Simulation summary

At the PBE level, the Li2MnCoAs2(001) surface [P-4m2] (6.2 Å film) (remark: doubtful) shows a work function of 2.87 eV.

According to LDA, a thin film exposing the (010) face of FeSb2 (about 13 Å thick, with As for the outermost Sb) has a work function of 4.76 eV.

At the r2SCAN level, a 2D form of SnZrTeSSe2 (remark: doubtful) shows a work function of 5.63 eV.

At the PBE+D3 level, the Bi2O2S(100) surface [I4/mmm] (5.7 Å film) shows a work function of 4.51 eV.

At the PBE level, the (010) surface of CoNiGe2 [Pmc21] (11.9 Å film) shows a work function of 4.38 eV.

When CuO (tenorite, C2/c) is measured, the work function is 5.3 eV. According to PBE, the CuO(101) surface [P42/mmc] (5.1 Å film) has a work function of 5.58 eV.

At the PBEsol level, the Ca2CuO3(001) surface [Immm] (18.1 Å film) shows a work function of 2.69 eV.

According to PBEsol, a 2D form of PdNb2Se6 has a work function of 5.30 eV.

At the LDA level, a thin film exposing the (10-10) face of Fe2Ni (about 10 Å thick ({211} on the underlying cubic axes), with Mn for the outermost Fe) shows a work function of 4.22 eV.

At the LDA level, the Si3CGe2(11-20) surface [P3m1] (7.3 Å film) shows a work function of 4.79 eV.

At the LDA level, the CaCo2P2(100) surface [I4/mmm] (3.8 Å film) shows a work function of 4.16 eV.

At the r2SCAN level, the (110) surface of Ni2Cu3 [I4/mmm] (3.5 Å film) (remark: doubtful) shows a work function of 4.77 eV.

Experiment gives NbC (Fm-3m) a work function of 4.1 eV. At the PBE level, the NbC(110) surface [F-43m] (6.8 Å film) shows a work function of 3.91 eV.

According to PBE, the (110) surface of L10 NiZn [P4/mmm] (11.5 Å film) has a work function of 4.48 eV.

According to PBE, the TaWSi4(010) surface [Cmmm] (8.0 Å film) has a work function of 4.39 eV.

At the LDA level, a 2D form of Pt3Se5S [R3] (3 layers) (remark: doubtful) shows a work function of 5.17 eV.

At the r2SCAN level, the Mn2RuPtP2(100) surface [Pmn21] (5.4 Å film) shows a work function of 4.62 eV.

At the PBEsol level, the SnSeTe(11-20) surface [P3m1] (10.3 Å film) shows a work function of 4.83 eV.

In the lab, the (110) surface of Cu (Fm-3m) shows a work function of 4.48 eV (fcc, single crystal, (110) face, photoemission). According to PBEsol, the fcc Cu(110) surface (6.3 Å film) has a work function of 4.46 eV.

At the PBE level, the ZrTiGe2Si2(100) surface [C2] (4.4 Å film) shows a work function of 4.11 eV.

According to PBE, the Ta2GeTe(010) surface [Imm2] (5.4 Å film) has a work function of 4.14 eV.

At the PBE level, the PdNiGe2(010) surface [P21/m] (3.6 Å film) shows a work function of 4.60 eV.

According to rSCAN, the (100) surface of ScVSi2 [Pmn21] (7.2 Å film) has a work function of 4.00 eV.

At the PBEsol level, the Zr4AuP(101) surface [P4/mcc] (8.3 Å film) shows a work function of 3.63 eV.